Formula; Symmetry; Case; Method; Remark; Result; experiment
rhombohedral NaSnCl3; R3c; -; r2SCAN meta-GGA; -; "theoretical density 2.736 g/cm³; average distance from each atom to its closest neighbor 2.626 Å; unit cell dimension a 7.390 Å; cell length c 19.09 Å; average bond length from Sn to its 3 closest atoms 2.596 Å"; -
monoclinic Gd4O4SeS; C2/m; -; GGA-PBEsol; -; "theoretical density 7.813 g/cm³; average distance from each atom to its closest neighbor 2.413 Å; unit cell dimension a 14.97 Å; b-axis length 3.836 Å; cell length c 6.644 Å; angle β between the conventional lattice vectors a and c 116.3 °"; -
trigonal CsYCdCl6; P312; -; r2SCAN meta-GGA; -; "theoretical density 2.843 g/cm³; average distance from each atom to its closest neighbor 2.741 Å; unit cell dimension a 6.895 Å; cell length c 7.760 Å; average Cl-site bond length (2 nearest neighbors) 2.648 Å"; -
wurtzite MgS; P63mc; -; HSE06 hybrid DFT; -; "theoretical density 2.063 g/cm³; average distance from each atom to its closest neighbor 2.450 Å; average bond length from S to its 4 closest atoms 2.452 Å"; MgS (NaCl type, Fm-3m): density 2.66 g/cm³
MnInSn; Pmmm; -; GGA-PBEsol; -; "theoretical density 7.757 g/cm³; average distance from each atom to its closest neighbor 2.721 Å; unit cell dimension a 4.587 Å; b-axis length 4.594 Å; cell length c 5.860 Å; average Sn-site bond length (6 nearest neighbors) 2.792 Å"; -
monoclinic Sc2In3YN6; C2/m; -; r2SCAN meta-GGA; -; "theoretical density 6.698 g/cm³; average distance from each atom to its closest neighbor 2.267 Å; unit cell dimension a 10.72 Å; b-axis length 3.313 Å; cell length c 9.295 Å; angle β between the conventional lattice vectors a and c 114.2 °"; -
tetragonal ScHfZnSn; P4mm; -; r2SCAN meta-GGA; -; "theoretical density 8.442 g/cm³; average distance from each atom to its closest neighbor 2.946 Å; unit cell dimension a 3.123 Å; cell length c 8.217 Å; average Sn-site bond length (12 nearest neighbors) 3.143 Å"; -
tetragonal GaVO4; I41/a; -; r2SCAN meta-GGA; doubtful: two programs disagree under PBEsol; "theoretical density 4.235 g/cm³; cell length c 15.08 Å"; -
tetragonal KLiMgSe2; I-4m2; -; HSE06 hybrid DFT; -; "theoretical density 3.003 g/cm³; average distance from each atom to its closest neighbor 2.786 Å; unit cell dimension a 4.249 Å; cell length c 13.98 Å; average K-site bond length (20 nearest neighbors) 3.939 Å"; -
orthorhombic ordered Ba0.5Sr0.5Zn2; Imm2; -; r2SCAN meta-GGA; -; "theoretical density 5.460 g/cm³; average distance from each atom to its closest neighbor 2.893 Å; unit cell dimension a 4.906 Å; b-axis length 7.910 Å; cell length c 7.625 Å; average Zn-site bond length (4 nearest neighbors) 2.773 Å"; -
tetragonal Ba2CaScSb2; P-4m2; -; GGA-PBEsol; -; "theoretical density 4.977 g/cm³; average distance from each atom to its closest neighbor 3.252 Å; average bond length from Ca to its 8 closest atoms 3.234 Å; average bond length from Sc to its 8 closest atoms 3.234 Å"; -
tetragonal Rh3CuAl4; P4/mmm; -; r2SCAN meta-GGA; -; "theoretical density 7.584 g/cm³; average distance from each atom to its closest neighbor 2.573 Å; unit cell dimension a 2.963 Å; cell length c 11.98 Å; average Rh-site bond length (8 nearest neighbors) 2.578 Å"; -
Sc3HfAl2C2; P3m1; -; r2SCAN meta-GGA; -; "theoretical density 4.693 g/cm³; average distance from each atom to its closest neighbor 2.466 Å; unit cell dimension a 3.284 Å; cell length c 14.83 Å; average Al-site bond length (12 nearest neighbors) 3.195 Å"; -
trigonal HfSTe; P3m1; -; rVV10; -; "theoretical density 6.889 g/cm³; average distance from each atom to its closest neighbor 2.686 Å; unit cell dimension a 3.837 Å; cell length c 12.79 Å; average Hf-site bond length (6 nearest neighbors) 2.746 Å"; -
MnFe2Co3Si6; C2/m; -; GGA-PBEsol; -; "theoretical density 6.847 g/cm³; average distance from each atom to its closest neighbor 2.366 Å; unit cell dimension a 7.781 Å; b-axis length 5.471 Å; cell length c 6.127 Å; angle β between the conventional lattice vectors a and c 107.8 °"; -
NaMgBN2; I-4m2; -; GGA-PBEsol; -; "theoretical density 1.933 g/cm³; average distance from each atom to its closest neighbor 1.696 Å; unit cell dimension a 4.091 Å; cell length c 8.841 Å; average Na-site bond length (4 nearest neighbors) 2.221 Å"; -
hexagonal Sc3In; -; -; r2SCAN meta-GGA; -; "theoretical density 4.464 g/cm³; average distance from each atom to its closest neighbor 3.173 Å; unit cell dimension a 6.438 Å; cell length c 5.176 Å; average In-site bond length (12 nearest neighbors) 3.196 Å"; density 4.38 g/cm³ (hexagonal), a = 6.421, c = 5.183 Å (diffraction)
orthorhombic ordered GaAs0.75P0.25; Amm2; -; HSE06 hybrid DFT; -; "theoretical density 4.718 g/cm³; average distance from each atom to its closest neighbor 2.415 Å; unit cell dimension a 3.982 Å; b-axis length 9.763 Å; cell length c 9.680 Å; average bond length from As to its 4 closest atoms 2.457 Å"; -
trigonal Hf2Ti2CN3; P-3m1; -; r2SCAN meta-GGA; -; "theoretical density 9.729 g/cm³; average distance from each atom to its closest neighbor 2.194 Å; unit cell dimension a 3.068 Å; cell length c 10.61 Å; average Ti-site bond length (6 nearest neighbors) 2.171 Å"; -
Na2K2SSe; P4mm; -; HSE06 hybrid DFT; -; "theoretical density 2.188 g/cm³; average distance from each atom to its closest neighbor 2.852 Å; unit cell dimension a 4.744 Å; cell length c 7.931 Å; average K-site bond length (4 nearest neighbors) 3.146 Å"; -
Ca6ZrSe8; Fm-3m; -1.5% biaxial strain in the (001) plane; HSE06 hybrid DFT; -; "theoretical density 3.994 g/cm³; average distance from each atom to its closest neighbor 2.819 Å; shortest Ca–neighbor distance in the first coordination shell 2.905 Å; d_max from Ca to its first coordination shell 2.973 Å; εzz (z normal to the (001) plane) 0.612 %"; -
tetragonal MgI2; I-42d; -; GGA-PBEsol; -; "theoretical density 3.779 g/cm³; average distance from each atom to its closest neighbor 2.738 Å; cell length c 11.97 Å; average I-site bond length (2 nearest neighbors) 2.738 Å"; MgI2 (P-3m1): density 4.43 g/cm³ (observed density)
monoclinic Li2YScSe2S2; P2/m; -; r2SCAN meta-GGA; -; "theoretical density 3.729 g/cm³; average distance from each atom to its closest neighbor 2.669 Å; unit cell dimension a 6.702 Å; b-axis length 3.883 Å; cell length c 6.741 Å; angle β between the conventional lattice vectors a and c 110.2 °"; -
tetragonal ordered In0.4Ga0.4Al0.2Sb; I-4m2; -; r2SCAN meta-GGA; -; "theoretical density 5.313 g/cm³; average distance from each atom to its closest neighbor 2.707 Å; unit cell dimension a 4.460 Å; cell length c 31.58 Å; average Sb-site bond length (4 nearest neighbors) 2.734 Å"; -